Ag1 Cu2 Ni1 [R3m] / EAM (force field) / volume: 13.3 Å³/atom
Co1 Ni2 Si6 [P-3m1], (0001) biaxial strain, ε = -0.75% / PET-MAD-S 1.6 (machine-learned potential) / volume: 12.6 Å³/atom
C4 Hf1 Ta3 [C2/m] / PET-OMat-S (machine-learned potential) / volume: 11.5 Å³/atom
Al1 Ni1 [Amm2], initial space group Amm2 / PET-OMat-S (machine-learned potential) / volume: 12.4 Å³/atom; vs measured: Al1 Ni1 (Pm-3m): volume = 11.96 Å³/atom (diffraction)
Cr1 O2 Pb1 [P4/mmm] / PBE / volume: 14.5 Å³/atom
Al1 Ni2 [P-3m1], under uniaxial strain of +1.5% in the [11-20] direction / r²SCAN+rVV10 / volume: 11.1 Å³/atom
Cs2 O1 [R-3m] / vdW-DF2 (remark: doubtful: it relaxed to a cell whose proportions differ from the given one's by over 8%) / volume: 35.9 Å³/atom; vs measured: volume = 33.10 Å³/atom (diffraction)
Ga2 Ir1 Li1 [Fm-3m], (001) biaxial strain, ε = -1.5% / BLYP / volume: 15.0 Å³/atom; vs measured: unstrained Ga2 Ir1 Li1 (Fm-3m): volume = 13.53 Å³/atom (diffraction)
Fe1 Pd1 Rh2 [P4mm] / PBE / volume: 14.0 Å³/atom
Ge1 Mg2 N4 Si1 [P2₁], (010) biaxial strain, ε = -0.5% / PET-OMAD-S (machine-learned potential) / volume: 11.1 Å³/atom
Al5 In1 N6 [P3m1] / PBEsol / volume: 11.2 Å³/atom
Mo2 Nb1 Ti1 [C2/m] / PBEsol / volume: 15.8 Å³/atom
Ag1 Cu5 Sn2 [Pm], (100) biaxial strain, ε = +2% / PBEsol / volume: 14.9 Å³/atom
Hf3 Zr1 [Pmm2] / LDA / volume: 21.0 Å³/atom
Ge1 Pd1 Pt1 Si1 [Pm], under uniaxial strain of -3.6% in the [001] direction / MACE-MPA-0 (machine-learned potential) / volume: 15.7 Å³/atom
P1 Ta1 [P-6m2] / optB88-vdW / volume: 16.0 Å³/atom